Calculated properties

HSE06 gives D022 NbNi3 (uniaxially strained by +1% along [110]) a density of states within about 0.2 eV of the Fermi level of 0.277 states/eV per atom, a mean Fermi velocity of 5.987 10⁵ m/s, an energy relative to the unstrained cell of 1.001 meV/atom and a uniaxial stress, positive in tension of 2.617 GPa.
r2SCAN predicts that ordered AlP0.25As0.75 (P-4m2) (biaxially strained by +1% in the (001) plane) has a volume of 22.5 Å³ per atom.
PBEsol predicts that AlB5N6 (P3m1) (at 5 GPa) (remark: without LO-TO splitting) has a top optical phonon of 1261 cm⁻¹.
PBEsol predicts that Cu2CdSiSeTe3 (Cm) has a lowest optical phonon at the zone centre (negative if imaginary) of 41.11 cm⁻¹.
HSE12s predicts that Ga5N2As2Sb (R3m) (biaxially strained by +1% in the (0001) plane) has a calculated band gap of 0.00 eV.
r2SCAN gives the Fe-Co compound Fe2Co (I4/mmm) (at 16 gigapascals) a net moment of 2.42 μB per atom.
r2SCAN predicts that Al4BAs3Sb2 (R3m) (remark: without LO-TO splitting) has a top optical phonon of 611 cm⁻¹.
PBEsol predicts that the lithium silver indium oxide LiAg2In3O6 (C2/m) (remark: without LO-TO splitting) has a top optical phonon of 617 cm⁻¹.
PBEsol gives the magnesium zinc sulfide Mg2ZnS3 (P-3m1) a lowest optical phonon at the zone centre (negative if imaginary) of 99.21 cm⁻¹, a mean lattice thermal conductivity at 300 K of 2.334 W/(m K), a lattice thermal conductivity across the c axis at 300 K of 2.449 W/(m K), a lattice thermal conductivity along the c axis at 300 K of 2.106 W/(m K) and a mean lattice thermal conductivity at 300 K with a single isotope of each element of 2.349 W/(m K).
PBEsol gives the scandium palladium aluminum silicide Sc3Pd2Al3Si (P-62m) a bulk modulus of 110 GPa.
r2SCAN predicts that Sn3SbO4F3 (R3) has a density of 5.047 g/cm³, a mean distance to the nearest neighbour of 2.009 Å, a lattice constant a of 13.19 Å, a lattice constant c of 3.925 Å and a mean distance from the Sb site to its 4 nearest neighbours of 1.923 Å.
LDA predicts that Ti2RuSi2 (Immm) has a volume of 14.2 Å³ per atom.
r2SCAN gives CaF2 (Fm-3m) (+1% biaxial strain in the (110) plane) (remark: without LO-TO splitting) a top optical phonon of 326 cm⁻¹. Measurements on unstrained CaF2 (fluorite, Fm-3m) find a highest zone-centre phonon of 320 cm⁻¹ (Raman spectroscopy).
OFR2 gives PtPdGeSi (Pmn2_1) a calculated band gap of 0.00 eV.
optPBE-vdW gives ordered W0.5Mo0.5Pt (Pmmm) a density of states within about 0.2 eV of the Fermi level of 0.838 states/eV per atom, a mean Fermi velocity of 3.539 10⁵ m/s, a shear modulus (Hill average) of 139.1 GPa, a Young's modulus (Hill average) of 357.4 GPa, a Poisson's ratio (Hill average) of 0.285 and a longitudinal speed of sound in a polycrystal of 5.104 km/s.
MACE-MPA-0 (machine-learned potential) gives the Co-Pt-Cu compound CoPtCu10 (C2/m) a lowest optical phonon at the zone centre (negative if imaginary) of 82.84 cm⁻¹.